Mn2GeTaSe6 (Pnma) | r2SCAN+rVV10 | volume: 22.6 Å³ per atom
ZrAu₂Pt₂O₅ (P2₁/m, no. 11) | r2SCAN meta-GGA | volume: 13.7 Å³ per atom
GeIrO4 (I41md) | r2SCAN meta-GGA (remark: without spin-orbit coupling) | computed band gap: 0.24 eV
FeSrSi₂O₆ (Pbca, no. 61) | r2SCAN+U | magnetic moment: 0.00 μB per atom
OsScCa₂O₆ (111) (P2₁/c, no. 14) | r2SCAN meta-GGA | surface energy: 1.56 J/m²
lanthanum tantalum oxynitride (Ima2, no. 46) | HSE06 hybrid DFT | computed least direct gap: 2.43 eV; vs lab value: LaTaON2 (alloy, Imma): band gap 2.0 eV (optical measurement)
BaAg2Se2 (I41/amd) | HSE06 hybrid DFT | computed band gap: 2.81 eV
ScYSe₃ (Pnma, no. 62), treated as non-magnetic | r2SCAN+rVV10 | volume: 24.0 Å³ per atom